revTPSS gives sinoite (disilicon dinitride oxide) an elastic modulus C33 of 306 GPa, an elastic modulus C44 of 134 GPa and an elastic modulus C66 of 74.7 GPa.
Measurements on PdSn2 (I41/acd) find a formation enthalpy of -150 kJ/mol, or -0.518 eV per atom (at 300 K, by direct drop calorimetry). r2SCAN+D4 predicts that PdSn2 (space group I41/acd) has a formation enthalpy of -0.4 eV atom⁻¹.
r2SCAN+D3 predicts that EuPd2Si2 (space group I4/mmm, no. 139) has a formation enthalpy of -0.9 eV atom⁻¹.
MS2 predicts that half-Heusler BiErPd has an atomic volume of 24 Å3/atom.
Experimentally, Fe2GeO4 (Fd-3m) has a = 8.411 Å (spinel, normal spinel). r2SCAN+D3 gives brunogeierite (iron(II) orthogermanate) (remark: D3 may have made this false) a unit-cell edge length a of 8.361 Å.
In the lab, ZnGeP2 (I-42d) shows a = 5.46, c = 10.76 Å (chalcopyrite). B3LYP gives chalcopyrite zinc germanium diphosphide a unit-cell edge length a of 5.545 Å and a lattice parameter c of 10.902 Å.
Experimentally, CsBr (Pm-3m) has a band gap of 7.5 eV (mean value). B3LYP predicts that B2 caesium bromide (structure from r2SCAN with the rVV10 vdW correction) has a calculated bandgap of 6.2 eV.
When Ti5Si3 (P63/mcm) is measured, the bulk modulus is 140 GPa (single crystal, Hill average of elastic constants measured by resonance). HSEsol gives hexagonal pentatitanium trisilicide a bulk modulus B of 165 GPa.
In the lab, MgTi2O5 (Cmcm) shows a band gap of 3.6 eV (298 K). r2SCANh predicts that karrooite (magnesium dititanate) has a calculated Eg (direct) of 4.24 eV.
In the lab, NbSn0.3333 (alloy, Pm-3n) shows a formation enthalpy of -21.59 kJ/mol (298 K, Knudsen effusion mass spectrometry at high temperature). r2SCAN+rVV10, corrected for spin-orbit coupling predicts that A15 Nb3Sn (space group Pm-3n) has a formation enthalpy of -0.3 eV atom⁻¹.
Measurements on CsLiSO4 (Pnma) find a = 8.82, b = 5.456, c = 9.456 Å (diffraction, on the paper's own axes). BEEF-vdW predicts that caesium lithium sulphate (CsLiSO4) (space group Pnma, no. 62) has a unit-cell edge length a of 8.986 Å, a lattice parameter b of 5.555 Å and a lattice parameter c of 9.728 Å.
BLYP predicts that BaSm2ZnO5 (space group Pnma) (remark: of the electrons alone, at long wavelengths) has a refractive index (RI) of 2.12 and a birefringence Δn of 0.0326.
As measured, CsSnI3 (Pnma) has a = 10.35, b = 4.763, c = 17.684 Å (300 K, X-ray diffraction, on the paper's own axes). r2SCAN0 gives yellow-phase caesium tin iodide (space group Pnma, no. 62) a unit-cell edge length a of 10.547 Å, a lattice parameter b of 4.764 Å and a lattice parameter c of 17.930 Å.
HSEsol predicts that aluminium molybdate (Al2Mo3O12) (space group P2_1/c, no. 14) has a calculated bandgap of 5.5 eV.
Experimentally, KPb2Cl5 (P21/c) has a band gap of 4.79 eV (monoclinic). G0W0@HSE06 predicts that potassium lead chloride (KPb2Cl5) (space group P2_1/c, no. 14) (structure from r2SCAN with the rVV10 vdW correction) (remark: it relaxed far from the starting structure) has a calculated bandgap of 5.8 eV.
Measurements on CaF2 (Fm-3m) find a C44 of 34.7 GPa (cubic, single crystal, 298 K) and a C66 of 33.8 GPa (fluorite, single crystal). vdW-DF2 gives fluorite calcium difluoride an elastic modulus C33 of 156 GPa, an elastic modulus C44 of 30.2 GPa and an elastic modulus C66 of 30.2 GPa.